Computed values

According to HSE, substitutional ruthenium on the zinc site in chalcopyrite ZnSiP2 (No. 122) (10% Ru) (remark: doubtful) has a calculated largest eigenvalue gap in the neighborhood of the Fermi level of 1.030 eV. Experimentally, undoped ZnSiP2 (chalcopyrite, I-42d) has a band gap of 2.05 eV (single crystal, 298 K, approximate value). At the GGA-PBEsol level, a neutral vacancy on the sulfur sublattice (site 3 of 3) in monoclinic Ca6S5 (No. 12) (33-atom cell) shows a calculated largest eigenvalue gap in the neighborhood of the Fermi level of 1.634 eV and a calculated energy separation between the highest filled and lowest empty states of 0.000 eV. At the PBE0 level, substitutional iron on the magnesium site in spinel Mg2GeO4 (1 in 16) shows a calculated largest eigenvalue gap in the neighborhood of the Fermi level of 3.437 eV, a calculated energy separation between the highest filled and lowest empty states of 3.437 eV, a total spin magnetic moment of the cell of 4 μ_B and a highest spin magnetic moment among all atomic sites of 3.588 μ_B. In the lab, Mg2GeO4 (spinel, Fd-3m) shows an optical gap of 5.1 eV (film, spectroscopic ellipsometry). According to GGA-PBEsol, a neutral vacancy on the thallium sublattice (4-fold site) in monoclinic Tl2CuAsO4 (No. 4) (32-atom cell) (remark: doubtful) has a calculated largest eigenvalue gap in the neighborhood of the Fermi level of 2.141 eV. At the r²SCAN level, substitutional cadmium on the magnesium site in tetragonal MgAl2O4 (No. 141) (1 in 4) shows a calculated largest eigenvalue gap in the neighborhood of the Fermi level of 4.947 eV and a calculated energy separation between the highest filled and lowest empty states of 4.947 eV. At the GW (G0W0 from r2SCAN) level, Cs substituting for Rb in vacancy-ordered double perovskite Rb2PtCl6 (Fm-3m) (1 in 8) shows a calculated largest eigenvalue gap in the neighborhood of the Fermi level of 4.419 eV and a calculated energy separation between the highest filled and lowest empty states of 4.419 eV. At the r²SCAN level, Al substituting for Cd in Mg4CdZnS6 (P2/m) (1 in 4) shows a calculated largest eigenvalue gap in the neighborhood of the Fermi level of 2.074 eV and a calculated energy separation between the highest filled and lowest empty states of 0.000 eV. According to r²SCAN, substitutional tantalum on the molybdenum site (site 2 of 2) in β-MgMoO4 (1 in 4) has a calculated largest eigenvalue gap in the neighborhood of the Fermi level of 3.299 eV and a calculated energy separation between the highest filled and lowest empty states of 0.215 eV. Experiment gives MgMoO4 (C2/m) an optical gap of 4.97 eV (the energy at which the edge's Urbach tails converge, from 100 to 500 K, by optical absorption, on a single crystal). At the r²SCAN level, substitutional tin on the molybdenum site in scheelite-type SrMoO4 (No. 88) (1 in 4) shows a calculated largest eigenvalue gap in the neighborhood of the Fermi level of 2.602 eV and a calculated energy separation between the highest filled and lowest empty states of 0.778 eV. At the DD-r2SCANH level, neutral antisite boron on the nitrogen sublattice (next to 1 B) in cubic GaAl6BN8 (No. 216) (32-atom cell) (remark: doubtful: the moment doesn't fit the electron count, so bands are partly filled on this k-mesh) shows a calculated largest eigenvalue gap in the neighborhood of the Fermi level of 0.496 eV, a calculated energy separation between the highest filled and lowest empty states of 0.000 eV, a total spin magnetic moment of the cell of 1 μ_B and a highest spin magnetic moment among all atomic sites of 0.321 μ_B. According to HSE, substitutional phosphorus on the tellurium site (next to 5 Pb and 1 Sn) in rhombohedral Pb6SnTe7 (No. 148) (1 in 14) (remark: doubtful: the cells may differ in a second way, such as a distortion that only some of them made, so their differences needn't come from the stated change) has a calculated largest eigenvalue gap in the neighborhood of the Fermi level of 0.910 eV. According to HSE, substitutional sulfur on the oxygen site (site 3 of 7) in monoclinic Al2Ti2GeO9 (No. 12) (1 in 18) has a calculated largest eigenvalue gap in the neighborhood of the Fermi level of 1.545 eV and a calculated energy separation between the highest filled and lowest empty states of 1.545 eV.